## MgZn3O4 (P3m1), -3% uniaxial strain along [0001]
PBEsol results
remark: without LO-TO splitting
top optical phonon: 581 cm-1

## NbWCo$_{6}$ (P$\bar{6}$m2)
PBEsol results
energy of formation: -0.19 eV/atom

## LiCrS$_{2}$ (C2/m), uniaxially strained by -0.5% along [001]
PBEsol results
volume: 14.9 Å³/atom
experiment: unstrained LiCrS2 (P-3m1): volume 15.57 Å³/atom (diffraction)

## Hf$_{3}$ZrO$_{8}$ (P$\bar{4}$m2), -1.6% isotropic strain within the (100) plane
PBE0@PBE results
calculated smallest direct gap: 7.003 eV

## GeSSe, sheet
r2SCAN results
lowest optical phonon at the zone centre (negative if imaginary): 140.4 cm⁻¹

## Ga2AlAs3 (P3m1)
HSE03 results
calculated band gap: 1.53 eV

## Sc$_{2}$ZrAs$_{2}$Se$_{2}$ (Pmmm), -2% isotropic strain within the (001) plane
LDA results
longest distance from Sc to its first shell of neighbours: 2.668 Å
strain normal to the (001) plane: 0.533 %

## RbAuSe (Cmcm)
HSE06@PBE results
calculated smallest direct gap: 2.789 eV

## Zr$_{2}$CN (R$\bar{3}$m), +1% isotropic strain within the (0001) plane
RPBE results
density of states within about 0.2 eV of the Fermi level: 0.265 states/eV per atom
mean Fermi velocity: 7.876 10⁵ m/s
energy relative to the unstrained cell: 3.967 meV/atom
mean in-plane stress, positive in tension: 4.745 GPa

## CdIn (P$\bar{6}$m2)
LDA results
volume: 22.4 Å³/atom

## MgGeZnO$_{3}$ (P3m1)
PBE results
energy of formation: -1.58 eV/atom

## Zn$_{4}$S$_{3}$Se (Pm), uniaxially strained by +1.5% along [001]
Stillinger-Weber (force field) results
volume: 20.8 Å³/atom

## rock-salt TiN (Fm-3m)
CHGNet 0.3.0 (machine-learned potential) results
volume: 9.6 Å³/atom
experiment: volume 9.51 Å³/atom (diffraction)

## CuPt-ordered Ga$_{2}$PAs
HSE06 results
calculated band gap: 1.63 eV
experiment: Ga2PAs (alloy, F-43m): band gap 2.0 eV (300 K)

## GeSi$_{7}$ (Cmm2), external pressure of 1.5 GPa
HSE06 results
calculated smallest direct gap: 0.952 eV

## InGaPSb (R3m)
LDA results
energy of formation: -0.07 eV/atom

## HCl (I4mm), at 1 GPa
rev-vdW-DF2 results
volume: 17.3 Å³/atom
experiment: HCl (Cmc21) at ambient pressure: volume 19.77 Å³/atom (diffraction)

## ZnSiO$_{3}$ (zinc metasilicate) (R32)
MACE-MPA-0 (machine-learned potential) results
lowest optical phonon at the zone centre (negative if imaginary): 72.61 cm⁻¹

## CuPt-ordered In$_{2}$PAs (R3m), -2% isotropic strain within the (0001) plane
PBE results
energy relative to the unstrained cell: 8.358 meV/atom
mean in-plane stress, positive in tension: -2.451 GPa

## IrNi$_{2}$GeSi$_{2}$ (Pm)
PET-OMat-S (machine-learned potential) results
energy of formation: -0.38 eV/atom

## Ti$_{2}$NbN$_{3}$ (Pmmn)
TPSS results
remark: doubtful: it includes the strain energy of another functional's geometry
energy of formation: -1.51 eV/atom

## K$_{2}$GaBO$_{4}$ (F$\bar{4}$3m), external pressure of 2.5 GPa
PBEsol results
lowest optical phonon at the zone centre (negative if imaginary): -228.0 cm⁻¹

## ordered Ba0.5Sr0.5HfO3 (#123), in the unit cell of BaSrTi2O6
PBEsol results
remark: without LO-TO splitting
top optical phonon: 1011 cm-1

## YSc$_{2}$AlN$_{4}$ (I4/mmm)
SevenNet-l3i5 (machine-learned potential) results
remark: without LO-TO splitting
top optical phonon: 557 cm-1